Computed values

Q: What does HSE give for the point defect Si_{C} in hexagonal C1 Sb2 Ti6 [P-62m, No. 189] (1 of 6 replaced)?
A: The energy of substitution is -1.39 eV.

Task: estimate the PET-OMat-S (machine-learned potential) result for a (100) slab of tetragonal Al1 In2 P1 Sb2 [I-4m2, No. 119] (8.8 Å thin film).
Answer: surface energy γ 0.45 J m⁻²

Q: What does GGA-PBEsol give for a (11-20) slab of hexagonal Ce1 Pd1 Sb1 [P6_3/mmc, No. 194] (9.1 Å thin film)?
A: The magnetic moment is 0.33 μB/atom.

Q: What does TM give for a (110) slab of cubic Ac1 H1 O1 [F-43m, No. 216] (4.1 Å thin film)?
A: The calculated energy gap is 2.87 eV.

Q: What does r²SCAN give for the point defect Al_{Ga} in cubic Ga1 Ti3 [Pm-3n, No. 223] (1 of 8 replaced)?
A: The average DOS within approximately ±0.4 eV of the Fermi level is 1.263 states/eV per atom.

Q: What does MACE-MPA-0 (machine-learned potential) give for GaS [I4/mcm]?
A: The atomic volume is 21.6 A^3/atom.
As measured, GaS (P63/mmc) has a volume of 21.57 Å³/atom (diffraction).

Q: What does HSE give for Ta2SnSe4 [Imm2]?
A: The calculated energy gap is 0.00 eV.

Task: estimate the MEAM (force field) result for a (100) slab of tetragonal Cu4 Pt3 [I4/mmm, No. 139] (5.5 Å thin film).
Answer: surface energy γ 1.54 J m⁻²

Task: estimate the HLE17 result for a (100) slab of tetragonal As2 Ca1 Y2 [P4/mbm, No. 127] (11.6 Å thin film).
Answer: workfunction 3.94 eV

Task: estimate the rev-vdW-DF2 result for monoclinic Al2Te3 (aluminum telluride) [Cc, No. 9].
Answer: calculated energy gap 1.46 eV
In the lab, Al2Te3 (phase not stated) shows a band gap of 2.4 eV.

Q: What does GGA-PBEsol give for the point defect Ru_{Co} (site 2 of 4) in monoclinic Co8 Cu1 Sc3 [Cm, No. 8] (1 of 24 replaced)?
A: The average DOS within approximately ±0.4 eV of the Fermi level is 1.214 states/eV per atom, the spin polarization P close to the Fermi level is -44.96 %, the total spin moment m_s of the cell is 23.2 μB and the highest spin moment of any atom is 1.268 μB.

Task: estimate the r²SCAN result for orthorhombic In1 N2 Sc3 Ti2 Zn2 [Fmmm, No. 69].
Answer: atomic volume 16.1 A^3/atom